Calculated properties

WC gives SrMgAgZn (R3m) a cell volume per atom of 24.9 A^3/atom. r2SCAN meta-GGA predicts that SrPd$_{2}$SiP (I4mm) has a lowest optical-branch frequency at the BZ center (negative for an imaginary mode) of 94.62 1/cm. DFT (PBEsol) gives GeSi$_{9}$C$_{2}$ (Pmm2) ([100] axis strained uniaxially by +0.8%) an electronic DOS in a window of about ±0.4 eV centered on the Fermi energy of 0.072 states/eV per atom, a total energy per atom referenced to zero strain of 0.460 meV per atom and a uniaxial stress (+ tensile, − compressive) of 1.086 GPa. DFT (PBEsol) gives SrAl$_{2}$Ge$_{2}$O$_{8}$ (P-3) a static relative permittivity of 7.6. MS1 gives MgZnCdGe$_{3}$As$_{6}$ (P1) (remark: doubtful: it includes the strain energy of another functional's geometry) a ΔE$_{mix}$ vs. C2 MgZn$_{2}$Ge$_{3}$As$_{6}$ and C2 MgCd$_{2}$Ge$_{3}$As$_{6}$ of 4.011 meV per atom. DFT (PBEsol) predicts that Au$_{2}$GeSSe$_{2}$ (Imm2) has an electronic DOS in a window of about ±0.2 eV centered on the Fermi energy of 0.417 states/eV per atom. HSE06 hybrid DFT predicts that CaCdSn (P63mc) has a computed VBM–CBM gap of 0.00 eV. When Ti2SiC (P63/mmc) is measured, a = 3.047, c = 12.804 Å (powder XRD). r2SCAN meta-GGA predicts that Ti$_{2}$SiC MAX phase has a mass per unit volume of 4.385 g/cm³, a mean nearest-neighbour distance of 2.257 Å, an a of 3.047 Å, a lattice constant c of 12.79 Å and an avg. NN distance at the Si site (12 neighbors) of 2.865 Å. r2SCAN meta-GGA predicts that PdAu2Zn2 (R-3m) (at 4.5 GPa) has an electronic DOS in a window of about ±0.2 eV centered on the Fermi energy of 0.206 states/eV per atom. mBEEF predicts that BaY$_{3}$Pd (Pm-3m) has a computed VBM–CBM gap of 0.00 eV. DFT (PBEsol) predicts that BC8 elemental silicon (sheared by +1.8% between the [001] and [110] axes) has a total energy per atom referenced to zero strain of 1.169 meV per atom and a shearing stress (τ) of 1.160 GPa. vdW-DF3-opt2 predicts that AgGaC$_{4}$N$_{4}$ (P-43m) has an E$_{form}$ of 0.44 eV atom⁻¹. SCAN+rVV10 gives GaAl$_{4}$N$_{2}$As$_{3}$ (R3m) ((0001)-plane biaxial strain: +1.5%) an electronic DOS in a window of about ±0.2 eV centered on the Fermi energy of 0.039 states/eV per atom, a total energy per atom referenced to zero strain of 5.286 meV per atom and a mean in-plane stress (negative in compression) of 2.833 GPa. DFT (PBEsol) gives CdHg$_{2}$S$_{3}$ (I-4m2) (remark: without LO-TO splitting) an ω$_{max}$(Γ) of 274 1/cm. AM05 predicts that dizirconium carbide (Zr$_{2}$C) (P-3m1) has an electronic DOS in a window of about ±0.2 eV centered on the Fermi energy of 0.679 states/eV per atom. sX-LDA gives InGaAlP$_{2}$As (Cm) (remark: doubtful: it includes the strain energy of another functional's geometry) a ΔE$_{mix}$ vs. Cm Ga$_{2}$AlP$_{2}$As and Cm In$_{2}$AlP$_{2}$As of 7.455 meV per atom.